First-principles data

According to PET-OMat-S (machine-learned potential), orthorhombic Au$_{4}$Pt$_{3}$ (space group Imm2) has a cell volume per atom of 16.9 Å³/atom. At the HSE level, MgGa2SnN4 (space group Pmm2) (-1.2% uniaxial strain along [010]) shows a cell volume per atom of 12.5 Å³/atom. At the GGA-PBEsol level, titanite-type CaSi$_{2}$O$_{5}$ (space group C2/c) shows a cell volume per atom of 10.1 Å³/atom. Experimentally, CaSi2O5 (C2/c) has a volume of 10.00 Å³/atom (diffraction). At the HSE level, rhombohedral CdZn$_{4}$Se$_{4}$Te (space group R3m) (under biaxial strain of -1% in the (0001) plane) shows a cell volume per atom of 25.0 Å³/atom. At the TM level, trigonal BaPdPO$_{6}$ (space group P312) shows a cell volume per atom of 13.5 Å³/atom. At the r²SCAN level, tetragonal BaVSe$_{2}$H (space group P4/mmm) (remark: not the ground state) shows a cell volume per atom of 21.4 Å³/atom. According to GGA-PBEsol, La2Cu2AlInGa4 (space group #25) has a cell volume per atom of 19.4 Å³/atom. At the GGA-PBEsol level, orthorhombic Ba$_{3}$GeBr$_{2}$ (space group Immm) shows a cell volume per atom of 37.1 Å³/atom. According to r²SCAN, rhombohedral Zr$_{2}$V$_{3}$Cu (space group R$\bar{3}$m) has a cell volume per atom of 16.2 Å³/atom. According to GGA-PBEsol, high-pressure orthorhombic iron tetraphosphide has a cell volume per atom of 13.7 Å³/atom. Experimentally, it has a volume of 14.13 Å³/atom (diffraction). According to MACE-MPA-0 (machine-learned potential), orthorhombic Co$_{2}$Pd$_{2}$Cu$_{3}$ (space group Imm2) (uniaxially strained by +2% along [100]) has a cell volume per atom of 12.9 Å³/atom. At the PET-OMat-S (machine-learned potential) level, cubic Y$_{2}$AuMg (space group Fm$\bar{3}$m) (under biaxial strain of -1% in the (111) plane) shows a cell volume per atom of 24.6 Å³/atom. At the WC level, tetragonal LiInGeSe$_{4}$ (space group I$\bar{4}$) shows a cell volume per atom of 25.6 Å³/atom. According to HSE, monoclinic K$_{2}$Li$_{4}$LuScSb$_{4}$ (space group C2/m) has a cell volume per atom of 26.4 Å³/atom. According to PET-MAD-S 1.6 (machine-learned potential), trigonal Ga$_{3}$B$_{3}$As$_{4}$Bi$_{2}$ (space group P3m1) has a cell volume per atom of 20.5 Å³/atom. At the GGA-PBEsol level, orthorhombic Pb$_{3}$SnS$_{4}$ (space group Cmmm) (pressurized to 3 GPa) shows a cell volume per atom of 24.0 Å³/atom.